Simulation summary

Within r²SCAN, Si5C (#119) ((001) plane strained biaxially by +1.5%) is found to have a strain along the (001) plane normal of -1.032 %.
In experiments on unstrained MnN (theta-MnN, tetragonally distorted NaCl type, I4/mmm), the ordered moment is 3.3 μB (for Mn, 300 K, neutron powder diffraction). Within HSE06, θ-MnN ((001) plane strained biaxially by +2.4%) is found to have a DOS near E_F (about ±0.4 eV) of 0.215 states/eV per atom, a highest zone-center phonon frequency of the computed cell of 606.7 cm^-1, a maximum local spin moment of 3.710 μ_B, an E_strain of 14.56 meV per atom and an avg. in-plane stress (+ = tension) of 6.931 GPa.
In2PdY3 (#164) was studied in HSE06 (remark: without LO-TO splitting), where its top zone-centre optical mode equals 177 cm^-1.
Within r²SCAN, CuAg4In3 (P-6m2) (on the lattice of AuAg4In3) is found to have a mean nearest-neighbour distance of 2.875 Å and an average Cu-site bond length (12 nearest neighbors) of 2.874 Å.
ordered Zr0.5Ti0.5N (#59) was studied in PBEsol, where its ρ(300 K) equals 20.1 uOhm cm.
GaNb (#63) ((010) plane strained biaxially by -1.5%) was studied in HSEsol, where its cell volume per atom equals 15.7 Å³ per atom.
Within r²SCAN, Mg3PbSe4 (Pmmm) is found to have a harmonic mean of the directional hole effective masses of 0.286 m_0.
In the lab, SnSe2 (P-3m1) shows a smallest direct gap of 1.62 eV (optical measurement). Within HSE06+D3(BJ), SnSe2 (#166) is found to have a computed direct gap E_g,dir of 1.237 eV.